DFT results

TiMo2VSi4 [Pmm2]
functional: PBEsol
elastic Debye temperature: 461.1 K

LiIn2SbTe2 [I-4m2], +0.75% biaxial strain in the (110) plane
functional: HSE06
lattice constant a: 4.560 Å
lattice constant c: 19.62 Å
density: 4.994 g/cm³
mean distance to the nearest neighbour: 2.793 Å
shortest distance from Li to its first shell of neighbours: 2.769 Å
longest distance from Li to its first shell of neighbours: 2.769 Å

Cu4O3 [I4_1/amd]
functional: WC
magnetic moment: 0.12 μB per atom

Na2Li2Zn2Se3S [Cm]
functional: r2SCAN
formation energy: -1.18 eV per atom

cubic ZrO2 [Fm-3m]
functional: SCAN
volume: 11.0 Å³ per atom
experiment: volume 10.99 Å³/atom (diffraction)

Mn2FeZn [P4/mmm]
functional: HSE06
remark: doubtful: the cell isn't fully relaxed
theoretical band gap: 0.00 eV

In2GaP2Sb [P1]
functional: r2SCAN
highest zone-centre vibration of the computed cell: 346.1 cm⁻¹

Ca3LaFe4C4 [I4mm], -1% biaxial strain in the (100) plane
functional: SevenNet-0 (machine-learned potential)
remark: without LO-TO splitting
highest zone-center phonon: 478 cm⁻¹

orthorhombic Cu2GeSe3 [Imm2]
functional: PET-OMAD-S (machine-learned potential)
bulk modulus: 68 GPa

Be2Sn2P3Sb [C2], on the lattice of Be2Sn2P3As
functional: TPSSh
theoretical band gap: 0.77 eV

Ca3MgSc2Ag6 [I4mm]
functional: GAM
formation energy: -0.08 eV per atom

NaLiAu2Pb2Te4 [P2], -2% uniaxial strain along [100]
functional: r2SCAN
lowest optical phonon at the zone centre (negative if imaginary): 18.49 cm⁻¹